formula & symmetry & system & measured & method & remark & result \\
\hline
La2PtAu & Pmc21 & - & - & DFT-r2SCAN & - & volume 26 Å³/atom \\
Hf-Ni-Ga-Bi compound Hf2Ni2GaBi & P-4m2, No. 115 & - & - & PET-OMat-S+D3(BJ) (machine-learned potential) & - & bulk modulus 125 GPa \\
PdFe2Te4 (palladium iron telluride) & C2/m, No. 12 & spin spiral, turn angle 90° & - & DFT-PBEsol & - & largest spin moment on one atom 1.168 μB; energy relative to the parallel start 23.66 meV per Fe atom \\
MgY2 & I4/mmm & - & - & r2SCAN+SOC & - & density of states within about 0.2 eV of the Fermi level 1.313 states/eV per atom; mean Fermi velocity 2.103 10⁵ m/s \\
BaTaP2 (barium tantalum phosphide) & R-3m, No. 166 & - & - & DFT-PBEsol & without LO-TO splitting & top optical phonon 356 cm-1 \\
Li2CrI4 (lithium chromium iodide) & C2/m, No. 12 & - & - & PBEsol+DMFT & - & largest lasting moment of a d shell in the paramagnet 4.074 μB; largest instantaneous moment of a d shell 4.135 μB \\
SrMg2Pt4Si4 (strontium magnesium platinum silicide) & I-42m, No. 121 & pressure: 5 GPa & - & TM & - & density of states within about 0.4 eV of the Fermi level 0.281 states/eV per atom \\
bcc Li & - & - & shear modulus = 4.2 GPa (β (bcc, A2)), Young's modulus = 11.7 GPa (bcc), C11 = 13.4 GPa (bcc, single crystal, 195 K, adiabatic), C12 = 11.2 GPa (298 K, EBSD-coupled nanoindentation) & DFT-PBEsol & - & density of states within about 0.2 eV of the Fermi level 0.483 states/eV per atom; mean Fermi velocity 8.329 10⁵ m/s; shear modulus (Hill average) 4.16 GPa; Young's modulus (Hill average) 11.32 GPa; elastic constant C11 14.45 GPa; elastic constant C12 13.02 GPa \\
K2SrCdSb2 & P-4m2 & on the lattice of Rb2SrCdSb2 & - & AK13 & doubtful & hole mass (harmonic mean over directions) 0.849 m_e \\
Ca4Ni4Si3Ge & R3 & +3% biaxial strain in the (0001) plane & - & DFT-PBEsol & - & density of states within about 0.4 eV of the Fermi level 0.404 states/eV per atom; energy relative to the unstrained cell 13.37 meV/atom; mean in-plane stress, positive in tension 3.541 GPa \\
NbS2 (niobium sulfide) & P6_3mc, No. 186 & - & - & r2SCAN+D3(BJ) & - & volume 20 Å³/atom \\
W4SO7 & R3, No. 146 & - & - & DFT (LDA) & - & calculated band gap 0.0 eV \\
V-Ir-Rh-Co compound VIrRhCo & Pmmm, No. 47 & pressure: 4 GPa & - & v2-sregTM & - & density of states within about 0.2 eV of the Fermi level 0.546 states/eV per atom; mean Fermi velocity 4.340 10⁵ m/s \\
Ta & Cccm, No. 66 & - & Ta (Im-3m): shear modulus = 68.7 GPa (single crystal, resonant ultrasound spectroscopy), transverse speed of sound = 2.039 km/s (300 K, Hill average of single-crystal elastic constants); Ta (bcc (A2), Im-3m): longitudinal speed of sound = 4240 m/s; Ta (body-centered cubic, Im-3m): Poisson's ratio = 0.35; Ta (phase not stated): Young's modulus = 193 GPa (polycrystal, 93 K) & DFT-PBEsol & - & density of states within about 0.2 eV of the Fermi level 0.830 states/eV per atom; shear modulus (Hill average) 65.95 GPa; Young's modulus (Hill average) 178.6 GPa; Poisson's ratio (Hill average) 0.354; longitudinal speed of sound in a polycrystal 4.191 km/s; transverse speed of sound in a polycrystal 1.991 km/s \\
litharge (PbO) & - & uniaxial strain ε = -2% along [100] & - & DFT (LDA) & - & hole mass (harmonic mean over directions) 1.703 m_e; energy relative to the unstrained cell 0.234 meV/atom; uniaxial stress, positive in tension -0.198 GPa \\
Mg7NiO8 (magnesium nickel oxide) & P4/mmm, No. 123 & - & - & SevenNet-l3i5 (machine-learned potential) & - & shear modulus (Hill average) 97.96 GPa; Young's modulus (Hill average) 242.7 GPa; elastic constant C11 259.4 GPa; elastic constant C12 101.2 GPa; elastic constant C13 100.9 GPa; elastic constant C33 270.5 GPa \\